Calculated properties

Ca2MgNSb (P4/mmm, #123) by DFT-PBEsol -> elastic constant C44 66.30 GPa, Poisson's ratio (Hill average) 0.177, longitudinal speed of sound in a polycrystal 6.001 km/s, transverse speed of sound in a polycrystal 3.759 km/s, elastic Debye temperature 452.1 K
MgRuTe (F-43m, #216) by DFT-PBEsol -> elastic constant C44 20.35 GPa, Drude plasma energy (mean over directions) 5.405 eV, resistivity times mean free path, ρλ (mean over directions) 8.416 10⁻¹⁶ Ω m², Poisson's ratio (Hill average) 0.401, longitudinal speed of sound in a polycrystal 4.346 km/s, transverse speed of sound in a polycrystal 1.768 km/s
SnGeSeTe (R3m, #160) by PET-OMat-S (machine-learned potential) -> elastic constant C44 20.22 GPa, Poisson's ratio (Hill average) 0.260, longitudinal speed of sound in a polycrystal 2.963 km/s, transverse speed of sound in a polycrystal 1.688 km/s, elastic Debye temperature 182.9 K
ZrPt6Si4 (P-6m2, #187) by DFT-PBEsol -> elastic constant C44 44.64 GPa, Poisson's ratio (Hill average) 0.397, longitudinal speed of sound in a polycrystal 4.587 km/s, transverse speed of sound in a polycrystal 1.900 km/s, elastic Debye temperature 259.1 K
RbKNaP (F-43m, #216) by DFT-PBEsol -> elastic constant C44 2.86 GPa, Poisson's ratio (Hill average) 0.393, longitudinal speed of sound in a polycrystal 3.136 km/s
Mg2Sc2Pt3 (R-3m) by PET-MAD-S 1.6 (machine-learned potential) -> elastic constant C44 38.56 GPa, Poisson's ratio (Hill average) 0.314, longitudinal speed of sound in a polycrystal 4.065 km/s, transverse speed of sound in a polycrystal 2.116 km/s, elastic Debye temperature 266.2 K
CdZn3Pb2O8 (R-3m, #166) by PET-OMAD-S (machine-learned potential) -> elastic constant C44 39.40 GPa, Poisson's ratio (Hill average) 0.364, longitudinal speed of sound in a polycrystal 4.915 km/s, transverse speed of sound in a polycrystal 2.272 km/s, elastic Debye temperature 325.8 K
Al2TeS (R3m) by PET-OMat-S (machine-learned potential) (remark: doubtful: it relaxed to a cell whose proportions differ from the given one's by over 8%) -> elastic constant C44 7.23 GPa, Poisson's ratio (Hill average) 0.232, longitudinal speed of sound in a polycrystal 2.924 km/s, transverse speed of sound in a polycrystal 1.728 km/s, elastic Debye temperature 198.1 K
NiAgAl2 (Fm-3m, #225) by DFT-PBEsol -> elastic constant C44 76.72 GPa, Drude plasma energy (mean over directions) 7.113 eV, resistivity times mean free path, ρλ (mean over directions) 10.28 10⁻¹⁶ Ω m², Poisson's ratio (Hill average) 0.364, longitudinal speed of sound in a polycrystal 5.457 km/s, transverse speed of sound in a polycrystal 2.524 km/s
Ba4N2FCl (R-3m, #166) by PET-MAD-S 1.6 (machine-learned potential) -> elastic constant C44 25.94 GPa, Poisson's ratio (Hill average) 0.268, longitudinal speed of sound in a polycrystal 3.896 km/s, transverse speed of sound in a polycrystal 2.193 km/s, elastic Debye temperature 246.9 K
LaSr2Ca3 (P4/mmm, #123) by PET-MAD-S 1.6 (machine-learned potential) -> elastic constant C44 16.93 GPa, Poisson's ratio (Hill average) 0.293, longitudinal speed of sound in a polycrystal 2.970 km/s, transverse speed of sound in a polycrystal 1.607 km/s, elastic Debye temperature 149.5 K
CdPbAs2 (P-4m2, #115) by PET-OMAD-S (machine-learned potential) -> elastic constant C44 24.35 GPa, Poisson's ratio (Hill average) 0.334, longitudinal speed of sound in a polycrystal 3.257 km/s, transverse speed of sound in a polycrystal 1.625 km/s, elastic Debye temperature 175.8 K
Cd3Zn4S7 (R3m, #160) by PET-OMat-S (machine-learned potential) -> elastic constant C44 21.06 GPa, Poisson's ratio (Hill average) 0.320, longitudinal speed of sound in a polycrystal 4.637 km/s, transverse speed of sound in a polycrystal 2.385 km/s, elastic Debye temperature 281.0 K
RbYIn2F6 (R3, #146) by SevenNet-0 (machine-learned potential) -> elastic constant C44 10.93 GPa, Poisson's ratio (Hill average) 0.249, longitudinal speed of sound in a polycrystal 2.354 km/s, transverse speed of sound in a polycrystal 1.361 km/s, elastic Debye temperature 156.6 K
In2Ga3As4Sb (I-4m2, #119) by DFT-PBEsol -> elastic constant C44 36.79 GPa, Poisson's ratio (Hill average) 0.281, Vickers hardness (empirical estimate) 4.539 GPa, longitudinal speed of sound in a polycrystal 4.236 km/s, transverse speed of sound in a polycrystal 2.336 km/s, elastic Debye temperature 261.9 K
CeTaSbO (P4/nmm, #129) by SevenNet-l3i5 (machine-learned potential) -> elastic constant C44 55.78 GPa, Poisson's ratio (Hill average) 0.370, longitudinal speed of sound in a polycrystal 3.649 km/s, transverse speed of sound in a polycrystal 1.657 km/s, elastic Debye temperature 204.5 K
RbK2I3 (P-3m1, #164) by SevenNet-l3i5+D3(BJ) (machine-learned potential) -> elastic constant C44 9.29 GPa, Poisson's ratio (Hill average) 0.372, longitudinal speed of sound in a polycrystal 2.175 km/s, transverse speed of sound in a polycrystal 0.983 km/s, elastic Debye temperature 92.80 K
Tl2LiIrCl6 (I4/m, #87) by PET-MAD-S 1.6 (machine-learned potential) -> elastic constant C44 9.53 GPa, Poisson's ratio (Hill average) 0.347, longitudinal speed of sound in a polycrystal 2.693 km/s, transverse speed of sound in a polycrystal 1.305 km/s, elastic Debye temperature 151.5 K
B3Al2P2Sb3 (R3m, #160) by PET-MAD-S 1.6 (machine-learned potential) -> elastic constant C44 51.66 GPa, Poisson's ratio (Hill average) 0.226, Vickers hardness (empirical estimate) 9.257 GPa, longitudinal speed of sound in a polycrystal 6.220 km/s, transverse speed of sound in a polycrystal 3.702 km/s, elastic Debye temperature 456.7 K
MgZrPdAg (F-43m, #216) by DFT-HSE06 -> elastic constant C44 40.51 GPa, Poisson's ratio (Hill average) 0.368, longitudinal speed of sound in a polycrystal 4.521 km/s, transverse speed of sound in a polycrystal 2.064 km/s, elastic Debye temperature 263.4 K
Ti2W5 (R-3m, #166) by PET-OMAD-S (machine-learned potential) -> elastic constant C44 65.65 GPa, Poisson's ratio (Hill average) 0.362, longitudinal speed of sound in a polycrystal 4.544 km/s, transverse speed of sound in a polycrystal 2.115 km/s, elastic Debye temperature 283.8 K
YPt2Al (P6_3/mmc, #194) by PET-OMat-S (machine-learned potential) -> elastic constant C44 49.14 GPa, Poisson's ratio (Hill average) 0.326, longitudinal speed of sound in a polycrystal 4.155 km/s, transverse speed of sound in a polycrystal 2.114 km/s, elastic Debye temperature 264.5 K
Pt3Au2Cu (P-3m1) by EAM (force field) -> elastic constant C44 33.72 GPa, Poisson's ratio (Hill average) 0.408, longitudinal speed of sound in a polycrystal 3.667 km/s, transverse speed of sound in a polycrystal 1.445 km/s, elastic Debye temperature 197.6 K
ScTlGeI6 (P312) by PET-MAD-S 1.6 (machine-learned potential) -> elastic constant C44 6.15 GPa, Poisson's ratio (Hill average) 0.306, longitudinal speed of sound in a polycrystal 1.968 km/s, transverse speed of sound in a polycrystal 1.041 km/s, elastic Debye temperature 99.08 K
NaAuF6 (R-3, #148) by BEEF-vdW -> elastic constant C44 8.09 GPa
Eu10MgCd (I4/mmm) by MACE-MPA-0 (machine-learned potential) -> elastic constant C44 19.04 GPa, Poisson's ratio (Hill average) 0.182, longitudinal speed of sound in a polycrystal 2.310 km/s, transverse speed of sound in a polycrystal 1.440 km/s, elastic Debye temperature 138.8 K
Ga5B3Sb8 (R3m, #160) by PET-MAD-S 1.6 (machine-learned potential) -> elastic constant C44 35.87 GPa, Poisson's ratio (Hill average) 0.239, Vickers hardness (empirical estimate) 5.889 GPa, longitudinal speed of sound in a polycrystal 4.463 km/s, transverse speed of sound in a polycrystal 2.612 km/s, elastic Debye temperature 296.5 K
Sc2InAl2N5 (R-3m, #166) by PET-OMAD-S (machine-learned potential) -> elastic constant C44 132.9 GPa, Poisson's ratio (Hill average) 0.222, longitudinal speed of sound in a polycrystal 8.754 km/s, transverse speed of sound in a polycrystal 5.231 km/s, elastic Debye temperature 793.0 K
Na2AuBr (Fm-3m, #225) by DFT-PBEsol -> elastic constant C44 5.63 GPa, Poisson's ratio (Hill average) 0.316, longitudinal speed of sound in a polycrystal 2.609 km/s, transverse speed of sound in a polycrystal 1.353 km/s, elastic Debye temperature 156.9 K
AgGaAl5 (P4/mmm, #123) by MACE-MPA-0 (machine-learned potential) -> elastic constant C44 14.65 GPa, Poisson's ratio (Hill average) 0.402, longitudinal speed of sound in a polycrystal 4.689 km/s, transverse speed of sound in a polycrystal 1.900 km/s, elastic Debye temperature 244.4 K
geikielite (MgTiO3) (R-3) by PET-OMAD-S (machine-learned potential) -> elastic constant C44 82.14 GPa, Poisson's ratio (Hill average) 0.278, longitudinal speed of sound in a polycrystal 8.535 km/s, transverse speed of sound in a polycrystal 4.733 km/s, elastic Debye temperature 724.0 K; vs measured: longitudinal speed of sound 8.38 km/s (ilmenite structure, polycrystal), transverse speed of sound 4.49 km/s (ilmenite structure, polycrystal), Debye temperature 687 K (from elastic constants, from the density and sound velocities measured by Liebermann)
TaPt3 (Pm-3m) by DFT-PBEsol -> elastic constant C44 79.75 GPa, Poisson's ratio (Hill average) 0.371, longitudinal speed of sound in a polycrystal 4.397 km/s, transverse speed of sound in a polycrystal 1.988 km/s, elastic Debye temperature 268.1 K